compound & symmetry & case & observed & theory & result \\
\hline
In$_4$O$_4$Si & I4$_1$/a, No. 88 & - & - & G₀W₀@r2SCAN (with r2SCAN's spin-orbit coupling added) & smallest direct bandgap in single-shot GW (G₀W₀) with spin–orbit effects 1.21 eV; theoretical energy difference between the lowest direct and fundamental quasiparticle gaps (G₀W₀ including spin–orbit coupling) 0.24 eV \\
PdPt$_2$Ta & Pmmn, No. 59 & - & - & r2SCAN+rVV10 & calculated density 18.41 g/cm3; energy above the lowest-energy combination of other phases -52 meV per atom; cohesive energy E$_c$ 6.99 eV atom⁻¹; electronic DOS g(E$_F$) 0.40 per eV per atom \\
Au$_2$CaSi$_2$ & I4/mmm, No. 139 & - & volume = 18.70 Å³/atom (diffraction) & r2SCAN meta-GGA & cell volume per atom 19 Å^3/atom \\
RuSn$_2$Y & Cmcm, No. 63 & - & - & GGA-PBEsol & ΔH$_f$ -0.6 eV atom⁻¹ \\
Cl$_4$RaZn & I4$_1$/a, No. 88 & - & - & DFT-LDA & absorption length at 30.4 nm (TDDFT) 113.1 nm; absorption length at 58.4 nm (TDDFT) 10.4 nm; R(30.4 nm) from TDDFT 0.28 %; R(58.4 nm) from TDDFT 10.3 %; attenuation length at λ = 30.4 nm normalized to its value at λ = 58.4 nm 10.8 \\
3R-AgFeO$_2$ & - & - & - & r2SCAN+rVV10 & effective mass of electrons 1.49 mₑ \\
PPoTh$_2$ & R$\bar{3}$m, No. 166 & - & - & GGA-PBEsol & magnetic moment per atom 0.0 μB per atom \\
F$_6$SbTl & R$\bar{3}$, No. 148 & - & - & r2SCAN meta-GGA & calculated density 5.66 g/cm3; energy above the lowest-energy combination of other phases -169 meV per atom; cohesive energy E$_c$ 3.71 eV atom⁻¹ \\
TeTh & Fm$\bar{3}$m, No. 225 & - & TeTh (Pm-3m): volume = 27.96 Å³/atom (diffraction) & r2SCAN+rVV10 & cell volume per atom 31 Å^3/atom \\
ε-Cu$_3$Sb & - & - & - & r2SCAN meta-GGA & magnetic moment per atom 0.0 μB per atom \\
NaLi2CoF6 & P1 & - & - & r2SCAN+U & magnetic moment per atom 0.0 μB per atom \\
Li$_2$Sn$_2$Te$_3$ & R$\bar{3}$m, No. 166 & start: r²SCAN & - & GW (G₀W₀@r2SCAN) & theoretical bandgap 1.2 eV \\